DFT results

1. Zn2AlTaN4 (#82): DFT (r2SCAN) enthalpy of formation -0.9 eV per atom
2. K2Ca2NF3 (#166): DFT (r2SCAN) enthalpy of formation -2.6 eV per atom
3. SiP2OF2 (#2): r2SCAN+rVV10 enthalpy of formation -2.2 eV per atom
4. LuRu (#221): DFT (r2SCAN) enthalpy of formation -0.4 eV per atom
5. I3Cl (#59): r2SCAN+rVV10 enthalpy of formation -0.1 eV per atom
6. Na4P2Se6 (#64): r2SCAN+rVV10 enthalpy of formation -0.8 eV per atom
7. W2XeS4 (#187): r2SCAN+rVV10 enthalpy of formation -0.8 eV per atom
8. SrS3 (P-421m): hybrid DFT (HSE06) enthalpy of formation -1.1 eV per atom
9. NpS3 (#11): DFT (r2SCAN) enthalpy of formation -1.5 eV per atom
10. Os2AlSi (Pmma): DFT (r2SCAN) enthalpy of formation -0.5 eV per atom
11. TlOH (#4): r2SCAN+rVV10 enthalpy of formation -0.9 eV per atom [experiment: TlOH (phase not stated): formation enthalpy -57.44 kcal/mol (298 K)]
12. NaCaTaSe2S2 (#62): r2SCAN+rVV10 enthalpy of formation -1.4 eV per atom
13. NaLuW2O8 (#82): DFT (r2SCAN) enthalpy of formation -2.7 eV per atom
14. KPt2Po3 (#166): r2SCAN+rVV10 enthalpy of formation -0.4 eV per atom
15. Li2BeB (#160): DFT (r2SCAN) enthalpy of formation 0.2 eV per atom
16. MnAg2P2 (#164): DFT (r2SCAN) enthalpy of formation 0.0 eV per atom
17. MgCuGa (P4/nmm): DFT (r2SCAN) enthalpy of formation -0.1 eV per atom
18. Cs2O (#164): r2SCAN+rVV10 enthalpy of formation -1.2 eV per atom [experiment: Cs2O (R-3m): formation enthalpy -345.9 kJ/mol (298 K, thermochemical tables)]
19. antiperovskite Fe3SnN: DFT (r2SCAN) enthalpy of formation 0.1 eV per atom
20. HoMgIn (#189): DFT (r2SCAN) enthalpy of formation -0.5 eV per atom
21. LuSnSbO6 (#149): hybrid DFT (HSE06) enthalpy of formation -2.2 eV per atom
22. BaCd2 (#227): r2SCAN+rVV10 enthalpy of formation -0.3 eV per atom
23. CaI3(SCN) (#11): r2SCAN+rVV10 enthalpy of formation -0.6 eV per atom
24. NbVO5 (P21/m): r2SCAN+D4 enthalpy of formation -2.7 eV per atom